| compound | symmetry | system | observed | theory | volume [Å3/atom] |
|---|---|---|---|---|---|
| orthorhombic ScSn2BiO6 | Imm2 | (001) in-plane biaxial strain of -1.5% | - | PET-OMat-S+D3(BJ) (machine-learned potential) | 14.7 |
| cubic MnGa4 | Im-3m | (001) in-plane biaxial strain of +1.2% | - | PBEsol | 17.1 |
| pyrochlore Lu2Mn2O7 | - | - | - | SevenNet-l3i5 (machine-learned potential) | 11.0 |
| tetragonal Pb2CoZnO4 | P4/mmm | - | - | rVV10 | 15.8 |
| A15 Nb3Sb | - | - | volume 18.24 Å³/atom (diffraction) | LDA | 17.6 |
| AuScGa2 | Fm-3m | - | - | PBE | 17.9 |
| trigonal LuYO3 | P3m1 | uniaxial [11-20] strain of +1% | - | PET-OMat-S (machine-learned potential) | 13.2 |
| tetragonal MoAg | P4/mmm | (001) in-plane biaxial strain of -1.2% | - | AM05 | 15.6 |